Simulation summary

In experiments on BiSI (Pnma), a = 8.516, b = 4.176, c = 10.264 Å (powder, 300 K, synchrotron XRD, on the paper's own axes). In experiments on unstrained BiSI (paraelectric phase I, Pnma), the density is 6.6 g/cm³. PBE+D3(BJ) gives demicheleite-(I) (BiSI) (Pnma) (+1.5% uniaxial strain along [010]) a length of lattice vector a of 8.437 Å, a lattice constant b of 4.220 Å, a c lattice constant of 10.08 Å, a crystal density of 6.807 g/cm³, a mean nearest-neighbor separation of 2.819 Å and a smallest first-neighbour distance of iodine of 3.221 Å.
optB88-vdW predicts that trigonal NbS₂ (niobium disulfide) (P-3m1) (+1% biaxial strain in the (0001) plane) has an atomic volume of 20 Å³ per atom.
Experimentally, AlH3 (Pnnm) has a = 5.381, b = 7.356, c = 5.775 Å (293 K, diffraction, on the paper's own axes). Experimentally, unstrained AlH3 (α, R-3c) has a density of 1.477 g/cm³. DFT-PBEsol predicts that gamma-aluminum hydride (+1% uniaxial strain along [100]) has a length of lattice vector a of 5.474 Å, a lattice constant b of 7.315 Å, a c lattice constant of 5.743 Å, a crystal density of 1.300 g/cm³, a mean nearest-neighbor separation of 1.717 Å and a smallest first-neighbour distance of hydrogen of 1.701 Å.
DFT-PBE predicts that a sheet of WMoS2Se2 (-0.8% biaxial strain in its plane) has a ΔE vs. the undeformed cell of 1.898 meV atom⁻¹ and an average in-plane stress (tensile positive) of -1.245 N/m.
DFT-PBEsol predicts that hexagonal N₂TaZr (P-6m2) has a second-order elastic constant C33 of 591.5 GPa, a second-order elastic constant C44 of 148.0 GPa, an orientationally averaged unscreened plasma frequency of 4.493 eV, a free-carrier plasma energy in the ab plane of 3.656 eV, a ħω_p,c of 5.816 eV and a mean ρ0 × λ over crystal directions of 12.52 10⁻¹⁶ Ω m².
PET-MAD-S 1.6 (machine-learned potential) gives NiAl2 (P-3m1) (-1.6% uniaxial strain along [0001]) an atomic volume of 13 Å³ per atom.
DFT (LDA) gives 1T'-TaTe2 (C2/m) (-0.5% biaxial strain in the (001) plane) an electronic DOS in a window of about ±0.2 eV centered on the Fermi energy of 0.383 states/eV per atom.
DFT-PBE gives tetragonal HfSe₄Sn (I-4) (on the lattice of HfSnS4) a calculated E_gap of 1.0 eV.
DFT (LDA) gives β-GaS (P63/mmc) (+4.5% biaxial strain in the (0001) plane, other dimensions held) a ΔE vs. the undeformed cell of 37.07 meV atom⁻¹ and an average in-plane stress (σxx + σyy)/2 (tensile > 0) of 5.770 GPa.
DFT (r2SCAN) predicts that hexagonal MnSe (manganese selenide) (P6₃/mmc) (-0.5% uniaxial strain along [0001]) (remark: without LO-TO splitting) has a top zone-centre optical mode of 219 cm-1.
GFN1-xTB (tight binding) predicts that In4GaAlN6 (Cm) (-1.2% uniaxial strain along [100]) has a ΔE vs. the undeformed cell of 0.681 meV atom⁻¹ and an applied uniaxial stress (σ > 0 for tension) of -1.172 GPa.
DFT (LDA) predicts that tetragonal CdMg₂O₄Zn (P4/mmm) (+2% uniaxial strain along [110]) (remark: doubtful: the gap is so narrow that the bands may be crossed or inverted) has a calculated lowest direct bandgap of 2.364 eV.